Within r2SCAN, MoNiP [P-62m, no. 189] is found to have a compression modulus of 257 GPa.

Within an optimally tuned hybrid (PBE-based), ordered Sn0.75Ge0.25O2 [Cmmm, no. 65] is found to have a tuned short-range exact-exchange admixture of 25.5 % and a spread of the Wannier function used for tuning of 0.83 Å².

BaSrSiO4 [Pnma] was studied in HSE06, where its heat of formation equals -3.08 eV/atom.

Ti16Sn3TeO40(100) surface [P1, no. 1] was studied in r2SCAN, where its surface energy σ equals 0.96 J/m2.

Experiment gives LaNbO4 (C2/c) a volume of 13.95 Å³/atom (diffraction). LaNbO4 [I41/amd, no. 141] was studied in r²SCAN+rVV10, where its volume per atom equals 16.4 Å³ per atom.

Within r2SCAN, ScHf5Pd16Si7 [I4mm, no. 107] is found to have a heat of formation of -0.82 eV/atom.

Within r2SCAN, ZnRe2N4 [Pnnm, no. 58] is found to have a modulus of rigidity of 99 GPa and a tensile modulus of 257 GPa.

Within r²SCAN+rVV10, averaged at 300 K, Ag3BiF6 [P21/c, no. 14] is found to have an average hole effective mass of 1.86 m_0.

Within r2SCAN, RhSnCl5 [P21, no. 4] is found to have a modulus of rigidity of 4 GPa and a tensile modulus of 10 GPa.

Within r²SCAN+rVV10, LiCd2Zn2AlS6 [P1] is found to have a volume per atom of 21.3 Å³ per atom.

hexagonal InGaO3 was studied in r2SCAN, where its mass density equals 6.71 g/cc, its energy relative to competing phases equals -2 meV atom⁻¹ and its atomization energy per atom equals 4.72 eV/atom.

GaCr2RhO6 [R3, no. 146] was studied in HSE06, where its volume per atom equals 9.8 Å³ per atom.

Within HSE06+D3, PdMo13S26 [R3, no. 146] is found to have a volume per atom of 17.2 Å³ per atom.

TlNbO4 [C2/c, no. 15] was studied in r2SCAN, where its mass density equals 8.04 g/cc and its atomization energy per atom equals 5.30 eV/atom.

Within r2SCAN, ZnSiP2(010) surface [Pca21, no. 29] is found to have a surface energy σ of 0.87 J/m2.

Within r²SCAN+rVV10, Ag2CdGeTe2Se2 [C2] is found to have a heat of formation of -0.25 eV/atom.